| compound | symmetry | system | theory | remark | result | experiment |
|---|---|---|---|---|---|---|
| ordered MgPbS1.75Se0.25 | C2/m, no. 12 | neutral V_Mg center (next to 5 S and 1 Se), simulation box of 32 atoms | hybrid DFT (HSE06) | - | calculated widest gap near the Fermi level 1.005 eV; calculated gap between filled and empty levels 0.015 eV | - |
| LiLa2FeO6 | R-3, no. 148 | Y_La center, 1 of 8 replaced | r2SCAN+rVV10 | not the ground state | calculated widest gap near the Fermi level 1.192 eV; calculated gap between filled and empty levels 1.192 eV | - |
| MoN2 | P-6m2, no. 187 | As_N center, 1 of 36 replaced | r2SCAN+SOC | - | calculated widest gap near the Fermi level 0.914 eV; calculated gap between filled and empty levels 0.914 eV | - |
| AgNCO | P21/m, no. 11 | - | PBE0-1/3 | - | calculated widest gap near the Fermi level 5.929 eV; calculated gap between filled and empty levels 5.929 eV | - |
| Zn8S5Te3 | Cm | neutral Te-on-S antisite (site 2 of 5), 32-atom cell | hybrid DFT (HSE06) | - | calculated widest gap near the Fermi level 1.741 eV; calculated gap between filled and empty levels 1.741 eV | - |
| GdBi2O4Cl | P4/mmm, no. 123 | - | DFT (PBEsol) | - | calculated widest gap near the Fermi level 0.791 eV; calculated gap between filled and empty levels 0.791 eV | band gap 2.34 eV (powder, diffuse reflectance) |
| Li3TaO4 | I-43m, no. 217 | neutral V_O center (next to 3 Li and 3 Ta), simulation box of 32 atoms | evGW0@PBEsol | doubtful | calculated widest gap near the Fermi level 3.597 eV | undoped Li3TaO4 (alloy, Fm-3m): band gap 4.65 eV |
| ZnTe | P6422, no. 181 | Sn_Te center, 1 of 12 replaced | hybrid DFT (HSE06) | - | calculated widest gap near the Fermi level 0.802 eV; calculated gap between filled and empty levels 0.000 eV | undoped ZnTe (cubic, F-43m): band gap 2.28 eV (300 K, direct) |
| Ni3Se4O10Cl2 | C2/m, no. 12 | - | r2SCANh | not the ground state | calculated widest gap near the Fermi level 4.055 eV; calculated gap between filled and empty levels 4.055 eV; largest spin moment on one atom 1.726 μB | - |
| ordered Hf0.8Ti0.2S2 | P-3m1, no. 164 | neutral V_Hf center (site 1 of 2), simulation box of 45 atoms | LC-ωPBE | - | calculated widest gap near the Fermi level 5.741 eV; calculated gap between filled and empty levels 5.741 eV | - |
| In3Ga2Al3P8 | Cm | - | hybrid DFT (HSE06) | - | calculated widest gap near the Fermi level 2.092 eV; calculated gap between filled and empty levels 2.092 eV | - |
| BaLaCuS2Se | Cmcm | - | DD-RSH-CAM | - | calculated widest gap near the Fermi level 2.792 eV; calculated gap between filled and empty levels 2.792 eV | - |
| YSc5InN7 | Cm, no. 8 | S_N center (site 3 of 7), 1 of 28 replaced | hybrid DFT (HSE06) | - | calculated widest gap near the Fermi level 1.503 eV; calculated gap between filled and empty levels 0.000 eV | - |
| chalcopyrite AgAlS2 | - | vanadium replacing Al, 1 of 8 replaced | DFT (PBEsol) | doubtful | calculated widest gap near the Fermi level 0.740 eV | undoped AgAlS2 (chalcopyrite, I-42d): band gap 3.13 eV |
| ordered HfS0.8Se1.2 | P-1, no. 2 | Cl_S center (site 2 of 2), 1 of 8 replaced | r2SCAN+D3(BJ) | - | calculated widest gap near the Fermi level 1.000 eV; calculated gap between filled and empty levels 0.000 eV | undoped HfS0.8Se1.2 (alloy, CdI2-type layered hexagonal, P-3m1): band gap 1.54 eV (300 K, optical absorption) |
| Sr3BeN2O | P4/mmm, no. 123 | Ga_Be center, 1 of 4 replaced | WC | - | calculated widest gap near the Fermi level 0.661 eV; calculated gap between filled and empty levels 0.000 eV | - |